DFT results

Within SevenNet-l3i5 (machine-learned potential), ZrWCoSi2 in I-4m2 (biaxially strained by +1.5% in the (110) plane) (remark: without LO-TO splitting) is found to have a maximum zone-center phonon frequency (no LO-TO splitting) of 476 cm⁻¹. Within DFT (PBEsol), HfPtCuZn in F-43m (cell parameters taken from TaPtCuZn) (remark: without LO-TO splitting) is found to have a maximum zone-center phonon frequency (no LO-TO splitting) of 186 cm⁻¹. Within HSE06 hybrid DFT, ordered Rb0.5K1.5S in P-4m2 (cell parameters taken from CsK3S2) (remark: without LO-TO splitting) is found to have a maximum zone-center phonon frequency (no LO-TO splitting) of 177 cm⁻¹. Ti2NbMoN4 in P-6m2 was studied in DFT (PBEsol) (remark: without LO-TO splitting), where its maximum zone-center phonon frequency (no LO-TO splitting) equals 611 cm⁻¹. Ta2WReP4 in P-6m2 was studied in SevenNet-l3i5 (machine-learned potential) (remark: without LO-TO splitting), where its maximum zone-center phonon frequency (no LO-TO splitting) equals 428 cm⁻¹. Within PET-OMat-S (machine-learned potential), NiSn in P63/mmc (cell parameters taken from PtSn) (remark: without LO-TO splitting) is found to have a maximum zone-center phonon frequency (no LO-TO splitting) of 136 cm⁻¹. Within WC, antifluorite Mg2Si (remark: without LO-TO splitting) is found to have a maximum zone-center phonon frequency (no LO-TO splitting) of 279 cm⁻¹. In the lab, it shows a highest zone-centre phonon of 266.9 cm⁻¹ (300 K, infrared-active TO mode). Cd3HgTe4 in R3m (+2.25% uniaxial strain along [1-100]) was studied in r2SCAN meta-GGA (remark: without LO-TO splitting), where its maximum zone-center phonon frequency (no LO-TO splitting) equals 153 cm⁻¹. Within PET-OMat-S (machine-learned potential), Mg4RhCu in I422 (under +6.75% shear between [110] and [001]) (remark: without LO-TO splitting) is found to have a maximum zone-center phonon frequency (no LO-TO splitting) of 296 cm⁻¹. BaCu2Si2N in I4/mmm was studied in MACE-MPA-0 (machine-learned potential) (remark: without LO-TO splitting), where its maximum zone-center phonon frequency (no LO-TO splitting) equals 709 cm⁻¹. NbTi2SiC4 in P3m1 was studied in DFT (PBEsol) (remark: without LO-TO splitting), where its maximum zone-center phonon frequency (no LO-TO splitting) equals 747 cm⁻¹. Within r2SCAN meta-GGA, TaNbCu3Ag3 in P4mm (remark: without LO-TO splitting) is found to have a maximum zone-center phonon frequency (no LO-TO splitting) of 231 cm⁻¹. Within PET-OMat-S (machine-learned potential), Ga6AlN7 in I-4m2 (remark: without LO-TO splitting) is found to have a maximum zone-center phonon frequency (no LO-TO splitting) of 740 cm⁻¹. Ti3NbZn2 in P4/mmm was studied in HSE06 hybrid DFT (remark: without LO-TO splitting), where its maximum zone-center phonon frequency (no LO-TO splitting) equals 265 cm⁻¹. Within PET-OMat-S+D3(BJ) (machine-learned potential), NbAs2 in C2/m (remark: without LO-TO splitting) is found to have a maximum zone-center phonon frequency (no LO-TO splitting) of 284 cm⁻¹. In experiments on it, the highest zone-centre phonon is 300 cm⁻¹ (monoclinic, single crystal, 10 K, polarized Raman scattering). HfNi2Si2 in I4/mmm was studied in HISS (remark: without LO-TO splitting), where its maximum zone-center phonon frequency (no LO-TO splitting) equals 508 cm⁻¹. Ca2Ga2S5 in P-3m1 was studied in rVV10 (remark: without LO-TO splitting), where its maximum zone-center phonon frequency (no LO-TO splitting) equals 444 cm⁻¹. NiCu2 in I4/mmm was studied in HSE06 hybrid DFT (remark: without LO-TO splitting), where its maximum zone-center phonon frequency (no LO-TO splitting) equals 244 cm⁻¹. ZrCoNiSi2 in I-4m2 (under uniaxial strain of -1% in the [001] direction) was studied in DFT (PBEsol) (remark: without LO-TO splitting), where its maximum zone-center phonon frequency (no LO-TO splitting) equals 508 cm⁻¹. ZrPd3Au2 in Cmmm was studied in MACE-MPA-0 (machine-learned potential) (remark: without LO-TO splitting), where its maximum zone-center phonon frequency (no LO-TO splitting) equals 180 cm⁻¹. Within HSE06 hybrid DFT, NaCuS in P63/mmc (remark: without LO-TO splitting) is found to have a maximum zone-center phonon frequency (no LO-TO splitting) of 263 cm⁻¹. Within r2SCAN meta-GGA, BaIrGe in P4/nmm ((001) in-plane biaxial strain of +3%, no out-of-plane cell relaxation) (remark: without LO-TO splitting) is found to have a maximum zone-center phonon frequency (no LO-TO splitting) of 222 cm⁻¹. Within PET-OMat-S (machine-learned potential), InGa2AlAs4 in Amm2 (-2% uniaxial strain along [100]) (remark: without LO-TO splitting) is found to have a maximum zone-center phonon frequency (no LO-TO splitting) of 339 cm⁻¹. Within DFT (PBEsol), PbSn2ZnTe4 in C2/m (remark: without LO-TO splitting) is found to have a maximum zone-center phonon frequency (no LO-TO splitting) of 124 cm⁻¹.